First-principles data

| Formula | Symmetry | expt. | Method | Remark | Result |
|---|---|---|---|---|---|
| Hf9Zr5Ge2O32 | P1, no. 1 | - | HSE06 hybrid DFT | - | average volume per atom 11.0 Å^3/atom |
| Ti3O5 | C2/c, no. 15 | Ti3O5 (C2/m): formation enthalpy = -2459 kJ/mol, or -3.186 eV/atom (298 K, Kubaschewski thermochemical tables) | r2SCAN+U | - | formation energy -3.12 eV/atom |
| YCuNiS4 | P4122 | - | r2SCAN+rVV10 | - | computed E_g 0.00 eV |
| Bi2RuO5 | P1, no. 1 | - | r2SCAN+rVV10 | the magnetic order is undecided | maximum on-site magnetic moment 1.04 μ_B; volume magnetization μ_0M 0.05 T |